Calculated properties

According to HSE06+D3, lead tetrachloride (I4̄2m) has a computed bandgap energy of 3.51 eV.

At the r²SCAN level, HgZn₃SeTe₃ (R3m) (constrained to the HgZn₃STe₃ lattice) shows a computed bandgap energy of 0.32 eV.

At the rVV10 level, Sn3S5Se (P31m) shows a computed bandgap energy of 0.85 eV.

At the HSE06 level, NbSTe (P3m1) (constrained to the VSTe lattice) shows a computed bandgap energy of 0.00 eV.

At the TM level, HfSnS₄ (Cmmm) shows a computed bandgap energy of 0.00 eV.

At the TM level, B₄N₂PAs (R3m) (ε_[0001] = -1%, uniaxial) shows a computed bandgap energy of 0.00 eV.

At the HSE06 level, GdTeSe₂O (P4/nmm) shows a computed bandgap energy of 0.00 eV.

According to r²SCAN, Mg₂Sc₆FeCo₃ (I4mm) has a computed bandgap energy of 0.00 eV.

According to HISS+SOC, RbScIn2I6 (R3) (on the lattice of RbYIn2I6) has a computed bandgap energy of 3.06 eV.

According to optPBE-vdW, gallium(III) telluride (I4₁md) ((001) biaxial strain, ε∥ = +1.5%, ε⊥ = 0) has a computed bandgap energy of 0.97 eV. In experiments on unstrained Ga2Te3 (F-43m), the band gap is 1.3 eV.

At the HSE06 level, Ca₂AuCu (Amm2) shows a computed bandgap energy of 0.00 eV.

According to r2SCANh+SOC, Hg₃Zn₄S₇ (I4̄m2) has a computed bandgap energy of 1.66 eV.

According to rev-vdW-DF2, MgZn₅ (R32) has a computed bandgap energy of 0.00 eV. Experiment gives MgZn5 (phase not stated) a band gap of 0 eV (metallic, no gap).

According to HSE06+D3, 2H-chromium disulfide (under +1.8% shear between [112̄0] and [0001]) has a computed bandgap energy of 1.29 eV.

According to HSE06, LaTaNbRu₃ (I4/mmm) has a computed bandgap energy of 0.00 eV.

At the HSEsol+SOC level, TaNb₃CN (Imm2) shows a computed bandgap energy of 0.00 eV.

According to GW (G0W0 from r2SCAN), SnGe₄Si (Imm2) (pressure: 3 GPa) has a computed bandgap energy of 0.77 eV.

According to PBEsol, InAlWO₆ (P3̄1c) ((0001) plane strained biaxially by +2%) has a computed bandgap energy of 2.41 eV.

At the r2SCAN+SOC level, InCu (P6₃/mmc) shows a computed bandgap energy of 0.00 eV.

At the HSE06 level, InGa₃P₃Sb (Pm) shows a computed bandgap energy of 0.56 eV.

At the DD-r2SCANH level, LiHfIrPb (F-43m) shows a computed bandgap energy of 1.38 eV.

According to PBEsol, ZrTaAg (P4/nmm) has a computed bandgap energy of 0.00 eV.

According to HSE06+D3(BJ), SbOCl2Br (C2/m) has a computed bandgap energy of 2.21 eV.

At the N12-SX level, barium hexafluorotitanate (Cmme) (constrained to the BaZrF₆ lattice) shows a computed bandgap energy of 5.96 eV.

According to PBEsol, LaBiAl₂O₆ (Imm2) (ε_[100] = +1.5%, uniaxial) (remark: doubtful: this method may have relaxed the cell to another structure than the given one) has a computed bandgap energy of 2.91 eV.

At the HSE06 level, ZnAl₂SnN₄ (I4̄) (constrained to the ZnGa₂SnN₄ lattice) shows a computed bandgap energy of 2.77 eV.

At the LDA level, YZnAsO (P4/nmm) (constrained to the LaZnAsO lattice) shows a computed bandgap energy of 0.92 eV. Experiment gives unstrained YZnAsO (P4/nmm) a band gap of 1.9 eV (optical).

According to HSE03, RbLi₂ScAs₂ (P3̄m1) (constrained to the RbLi₂ScSb₂ lattice) has a computed bandgap energy of 1.16 eV.

According to HISS, Ba₂MgIn₃ (Cm) ((001) biaxial strain, ε∥ = +1.5%, ε⊥ = 0) has a computed bandgap energy of 0.00 eV.

At the r²SCAN level, TaVGa (Imma) ((100) biaxial strain, ε∥ = +1%, ε⊥ = 0) shows a computed bandgap energy of 0.00 eV.

At the HSE06 level, LaLuZrGa₂ (I4̄m2) shows a computed bandgap energy of 0.00 eV.

According to r²SCAN, SrMgZnGa₂ (I4̄m2) (pressure: 4 GPa) has a computed bandgap energy of 0.00 eV.